First-principles data

Formula & Symmetry & Method & Remark & Result & lab value \\
\hline
tetragonal HgTl$_{2}$Te$_{4}$ & I$\bar{4}$ & PET-OMAD-S (machine-learned potential) & - & elastic constant C44 17.38 GPa; Poisson's ratio (Hill average) 0.282; longitudinal speed of sound in a polycrystal 2.332 km/s; transverse speed of sound in a polycrystal 1.286 km/s; elastic Debye temperature 130.6 K & - \\
rhombohedral Sc$_{2}$InAlO$_{6}$ & R3 & MACE-MPA-0 (machine-learned potential) & - & elastic constant C44 80.82 GPa; Poisson's ratio (Hill average) 0.286; longitudinal speed of sound in a polycrystal 7.653 km/s; transverse speed of sound in a polycrystal 4.193 km/s; elastic Debye temperature 619.1 K & - \\
tetragonal MnFePt$_{3}$Ni$_{3}$ & P$\bar{4}$m2 & PET-OMat-S (machine-learned potential) & - & elastic constant C44 109.5 GPa; Poisson's ratio (Hill average) 0.294; longitudinal speed of sound in a polycrystal 4.614 km/s; transverse speed of sound in a polycrystal 2.491 km/s; elastic Debye temperature 350.3 K & - \\
BiSbSeTe2 & R3m & PET-MAD-S 1.6+D3(BJ) (machine-learned potential) & - & elastic constant C44 20.74 GPa & - \\
trigonal ordered Si$_{0.5}$Sn$_{0.5}$ & P$\bar{3}$m1 & GFN1-xTB (tight binding) & - & elastic constant C44 10.61 GPa; Poisson's ratio (Hill average) 0.372; Vickers hardness (empirical estimate) 2.353 GPa; longitudinal speed of sound in a polycrystal 4.071 km/s; transverse speed of sound in a polycrystal 1.836 km/s; elastic Debye temperature 207.1 K & - \\
Pt & Fm-3m & PBE & - & elastic constant C44 61.75 GPa & C44 = 76.5 GPa (single crystal, 300 K) \\
rhombohedral RuCo$_{3}$Ni & R3m & PET-OMat-S (machine-learned potential) & - & elastic constant C44 92.08 GPa; Poisson's ratio (Hill average) 0.276; longitudinal speed of sound in a polycrystal 5.920 km/s; transverse speed of sound in a polycrystal 3.292 km/s; elastic Debye temperature 481.8 K & - \\
tetragonal Mn$_{2}$FePt & P4/mmm & SevenNet-0 (machine-learned potential) & - & elastic constant C44 107.6 GPa; Poisson's ratio (Hill average) 0.279 & - \\
Nb6AlSiC4 & P-6m2 & MACE-MPA-0 (machine-learned potential) & - & elastic constant C44 131.2 GPa; Poisson's ratio (Hill average) 0.291; longitudinal speed of sound in a polycrystal 7.280 km/s; transverse speed of sound in a polycrystal 3.954 km/s; elastic Debye temperature 553.4 K & - \\
tetragonal Hf$_{2}$ZrNb$_{2}$N$_{5}$ & I4mm & PET-MAD-S 1.6 (machine-learned potential) & - & elastic constant C44 54.55 GPa; Poisson's ratio (Hill average) 0.304; longitudinal speed of sound in a polycrystal 6.067 km/s; transverse speed of sound in a polycrystal 3.220 km/s; elastic Debye temperature 475.6 K & - \\
Pd & - & PBE & - & elastic constant C44 63.56 GPa; Poisson's ratio (Hill average) 0.382; longitudinal speed of sound in a polycrystal 4.419 km/s; transverse speed of sound in a polycrystal 1.935 km/s; elastic Debye temperature 261.9 K & C44 = 71.7 GPa (single crystal), Poisson's ratio = 0.39 (fcc, 298 K, annealed), longitudinal speed of sound = 4.68 km/s, transverse speed of sound = 1900 m/s (fcc), Debye temperature = 275 K \\
cubic MnSe$_{2}$ & Fd$\bar{3}$m & PBE & - & elastic constant C44 17.81 GPa; largest spin moment on one atom 2.921 μB & MnSe2 (cubic, Pa-3): ordered moment = 5 μB (for Mn, 4.2 K) \\
Mg2GeZnO4 & P4mm & SevenNet-l3i5 (machine-learned potential) & - & elastic constant C44 1.14 GPa & - \\
Ni7Al2Sn2 & P-6m2 & MACE-MPA-0 (machine-learned potential) & - & elastic constant C44 22.69 GPa & - \\
ZnHgAsBr & P3m1 & SevenNet-l3i5 (machine-learned potential) & - & elastic constant C44 4.31 GPa; Poisson's ratio (Hill average) 0.291; longitudinal speed of sound in a polycrystal 2.092 km/s; transverse speed of sound in a polycrystal 1.135 km/s; elastic Debye temperature 122.9 K & - \\
C40 TaSi$_{2}$ & P6$_{4}$22 & PET-OMat-S (machine-learned potential) & - & elastic constant C44 120.5 GPa & C44 = 143.7 GPa (resonant ultrasound spectroscopy) \\
rhombohedral Hg$_{7}$S$_{4}$Se$_{3}$ & R3m & PET-MAD-S 1.6+D3(BJ) (machine-learned potential) & - & elastic constant C44 10.15 GPa & - \\
tetragonal SnPbSi$_{14}$ & P$\bar{4}$2m & PBEsol & doubtful & elastic constant C44 52.65 GPa; Poisson's ratio (Hill average) 0.268; longitudinal speed of sound in a polycrystal 6.439 km/s; transverse speed of sound in a polycrystal 3.625 km/s; elastic Debye temperature 430.1 K & - \\
rhombohedral BaMgSe$_{2}$ & R$\bar{3}$m & MACE-MPA-0 (machine-learned potential) & - & elastic constant C44 24.99 GPa & - \\
trigonal Se & P3$_{1}$21 & PET-MAD-S 1.6+D3(BJ) (machine-learned potential) & doubtful: it relaxed to a cell whose proportions differ from the given one's by over 8% & elastic constant C44 15.13 GPa & C44 = 14.9 GPa (hexagonal, single crystal, 300 K) \\
rhombohedral In$_{3}$AlSb$_{3}$As & R3m & PBE & - & elastic constant C44 18.75 GPa; Poisson's ratio (Hill average) 0.281; Vickers hardness (empirical estimate) 3.245 GPa; longitudinal speed of sound in a polycrystal 3.719 km/s; transverse speed of sound in a polycrystal 2.053 km/s; elastic Debye temperature 212.2 K & - \\
trigonal HfZrVN$_{3}$ & P3m1 & SevenNet-l3i5 (machine-learned potential) & - & elastic constant C44 113.3 GPa; Poisson's ratio (Hill average) 0.316; longitudinal speed of sound in a polycrystal 6.183 km/s; transverse speed of sound in a polycrystal 3.206 km/s; elastic Debye temperature 481.8 K & - \\
trigonal ZrWN$_{2}$ & P$\bar{3}$m1 & SevenNet-l3i5 (machine-learned potential) & - & elastic constant C44 102.9 GPa & - \\
rhombohedral InGa$_{3}$Al$_{2}$P$_{6}$ & R3 & PET-MAD-S 1.6+D3(BJ) (machine-learned potential) & - & elastic constant C44 36.97 GPa & - \\